With r2SCAN+U, we obtain for MnO₃Pd in Fddd a maximum local magnetic moment of 3.30 Bohr magnetons, a Js of 0.00 T and a ferromagnetic stabilization energy relative to the lowest competing magnetic order of -49 meV per magnetic atom.
With DFT (r2SCAN), we obtain for B₂Fe₈YZr in P6/mmm a maximum local magnetic moment of 2.77 Bohr magnetons, a Js of 1.25 T, an absolute value of the spin polarization at EF of 12 % and a ferromagnetic stabilization energy relative to the lowest competing magnetic order of 11 meV per magnetic atom.
With r2SCAN+rVV10, we obtain for Br₄Cs₂Mn in Pnma a maximum local magnetic moment of 4.30 Bohr magnetons, a Js of 0.00 T and a ferromagnetic stabilization energy relative to the lowest competing magnetic order of -1 meV per magnetic atom.
With DFT (r2SCAN), we obtain for C₄FeHgN₄S₄ in I-4 a maximum local magnetic moment of 3.22 Bohr magnetons and a Js of 0.00 T.
With r2SCAN+rVV10, we obtain for AsKMn₂Te in I4mm a maximum local magnetic moment of 4.01 Bohr magnetons, a Js of 0.00 T and a ferromagnetic stabilization energy relative to the lowest competing magnetic order of -402 meV per magnetic atom.
Calculations on Ba₂IrMnO₆ in P-3m1 with r2SCAN+U yield a maximum local magnetic moment of 2.58 Bohr magnetons, a Js of 0.00 T and a ferromagnetic stabilization energy relative to the lowest competing magnetic order of -4 meV per magnetic atom.
Calculations on Au₂EuSi₂ in I4/mmm with DFT (r2SCAN) yield a maximum local magnetic moment of 6.76 Bohr magnetons, a Js of 0.00 T, an absolute value of the spin polarization at EF of 0.0 % and a ferromagnetic stabilization energy relative to the lowest competing magnetic order of -8 meV per magnetic atom.
Calculations on Ba₂MnPb₂ in Ibam with DFT (r2SCAN) yield a maximum local magnetic moment of 4.16 Bohr magnetons, a Js of 0.00 T, an absolute value of the spin polarization at EF of 0.0 % and a ferromagnetic stabilization energy relative to the lowest competing magnetic order of -6 meV per magnetic atom.
With DFT-PBE, we obtain for O3-type CrKO₂ a maximum local magnetic moment of 2.38 Bohr magnetons, a Js of 0.00 T and a ferromagnetic stabilization energy relative to the lowest competing magnetic order of -24 meV per magnetic atom.
Calculations on Br₂F₄IrK in C2/c with DFT (r2SCAN) yield a maximum local magnetic moment of 0.76 Bohr magnetons, a Js of 0.00 T and a ferromagnetic stabilization energy relative to the lowest competing magnetic order of -12 meV per magnetic atom.
Calculations on Ti4ReAl3 in I4/mmm with DFT (r2SCAN) yield a maximum local magnetic moment of 0.34 Bohr magnetons, a Js of 0.16 T, an absolute value of the spin polarization at EF of 50 % and a ferromagnetic stabilization energy relative to the lowest competing magnetic order of 4 meV per magnetic atom.
With DFT (r2SCAN), we obtain for AgMnSi2O6 in C2/c a maximum local magnetic moment of 3.28 Bohr magnetons, a Js of 0.42 T and a ferromagnetic stabilization energy relative to the lowest competing magnetic order of 1 meV per magnetic atom.
With DFT-PBE, we obtain for Ba₂CuMn₃Sb₄ in I-42d a maximum local magnetic moment of 3.66 Bohr magnetons, a Js of 0.18 T, an absolute value of the spin polarization at EF of 87 % and a ferromagnetic stabilization energy relative to the lowest competing magnetic order of -188 meV per magnetic atom.
With r2SCAN+U, we obtain for LiTiCl3 in P6322 (remark: the magnetic order is undecided) a maximum local magnetic moment of 1.62 Bohr magnetons, a Js of 0.00 T and a ferromagnetic stabilization energy relative to the lowest competing magnetic order of 0.0 meV per magnetic atom.
With DFT (r2SCAN), we obtain for F₅Ir in C222₁ a maximum local magnetic moment of 0.84 Bohr magnetons, a Js of 0.00 T and a ferromagnetic stabilization energy relative to the lowest competing magnetic order of -1 meV per magnetic atom.
Calculations on LiMgFeF6 in P42nm with DFT-PBE yield a maximum local magnetic moment of 3.94 Bohr magnetons, a Js of 0.00 T and a ferromagnetic stabilization energy relative to the lowest competing magnetic order of -1 meV per magnetic atom.
Calculations on LaAcNi2O5 in P4/mmm with r2SCAN+U+rVV10 yield a maximum local magnetic moment of 1.53 Bohr magnetons, a Js of 0.00 T and a ferromagnetic stabilization energy relative to the lowest competing magnetic order of -139 meV per magnetic atom.
Calculations on K2VBr2Cl4 in I4/m with r2SCAN+U (remark: the magnetic order is undecided) yield a maximum local magnetic moment of 0.99 Bohr magnetons, a Js of 0.05 T and a ferromagnetic stabilization energy relative to the lowest competing magnetic order of 0.0 meV per magnetic atom.
With DFT-PBE, we obtain for Mg₆MnS₈V in Fm-3m a maximum local magnetic moment of 4.20 Bohr magnetons, a Js of 0.00 T and a ferromagnetic stabilization energy relative to the lowest competing magnetic order of -23 meV per magnetic atom.
With r2SCANh, we obtain for V2O3F in Amm2 a maximum local magnetic moment of 1.43 Bohr magnetons, a Js of 0.57 T and a ferromagnetic stabilization energy relative to the lowest competing magnetic order of 13 meV per magnetic atom.
Calculations on CoCs₂O₅Si in R3m with r2SCAN+U yield a maximum local magnetic moment of 2.95 Bohr magnetons, a Js of 0.00 T and a ferromagnetic stabilization energy relative to the lowest competing magnetic order of -10 meV per magnetic atom.
With DFT (r2SCAN), we obtain for LaOTe₂V in C2/m (remark: the magnetic order is undecided) a maximum local magnetic moment of 2.19 Bohr magnetons, a Js of 0.22 T, an absolute value of the spin polarization at EF of 79 % and a ferromagnetic stabilization energy relative to the lowest competing magnetic order of 2 meV per magnetic atom.
Calculations on Be₃Mn₂Pt in P6₃/mmc with DFT (r2SCAN) yield a maximum local magnetic moment of 3.73 Bohr magnetons, a Js of 0.00 T, an absolute value of the spin polarization at EF of 0.0 % and a ferromagnetic stabilization energy relative to the lowest competing magnetic order of -267.6 meV per magnetic atom.
With r2SCAN+rVV10, we obtain for O₃RbRu in R-3 a maximum local magnetic moment of 1.35 Bohr magnetons, a Js of 0.00 T and a ferromagnetic stabilization energy relative to the lowest competing magnetic order of -226 meV per magnetic atom.
With DFT-PBE, we obtain for VCr6Al in P4/mmm a maximum local magnetic moment of 1.22 Bohr magnetons, a Js of 0.30 T and an absolute value of the spin polarization at EF of 31 %.
With r2SCAN+rVV10, we obtain for AgMn₃RbSe₄ in P2 a maximum local magnetic moment of 4.21 Bohr magnetons, a Js of 0.23 T and a ferromagnetic stabilization energy relative to the lowest competing magnetic order of -306 meV per magnetic atom.
With r2SCAN+U, we obtain for Fe₃Li₅O₁₀Si₂ in C2 (remark: the magnetic order is undecided) a maximum local magnetic moment of 3.87 Bohr magnetons, a Js of 0.00 T and a ferromagnetic stabilization energy relative to the lowest competing magnetic order of -53 meV per magnetic atom.
Calculations on Ba₂O₆ReTi in P4/mmm with r2SCAN+U yield a maximum local magnetic moment of 1.11 Bohr magnetons, a Js of 0.00 T and a ferromagnetic stabilization energy relative to the lowest competing magnetic order of -335 meV per magnetic atom.
With DFT (r2SCAN), we obtain for Cu₂O₅S in Fddd a maximum local magnetic moment of 0.64 Bohr magnetons, a Js of 0.00 T and a ferromagnetic stabilization energy relative to the lowest competing magnetic order of -18.3 meV per magnetic atom. In experiments on Cu2O5S (monoclinic dolerophanite, C2/m), the ordered moment is 0.86 μB (for Cu, 1.5 K, neutron powder diffraction). In experiments on CuS0.5O2.5 (alloy, C2/m), the saturation moment per atom is 0.0575 μB (along b, 1.5 K, neutron diffraction).
Calculations on Rb2TcBr6 in Fm-3m with DFT (r2SCAN) yield a maximum local magnetic moment of 2.22 Bohr magnetons, a Js of 0.00 T and a ferromagnetic stabilization energy relative to the lowest competing magnetic order of -9 meV per magnetic atom.
With DFT (r2SCAN), we obtain for Al₂Co₂Th in I4/mmm a maximum local magnetic moment of 1.06 Bohr magnetons, a Js of 0.00 T, an absolute value of the spin polarization at EF of 0.0 % and a ferromagnetic stabilization energy relative to the lowest competing magnetic order of -42.3 meV per magnetic atom.
With r2SCAN+U, we obtain for Fe₃Li₄O₈Ru in R-3m a maximum local magnetic moment of 3.94 Bohr magnetons, a Js of 1.28 T, an absolute value of the spin polarization at EF of 100 % and a ferromagnetic stabilization energy relative to the lowest competing magnetic order of 17 meV per magnetic atom.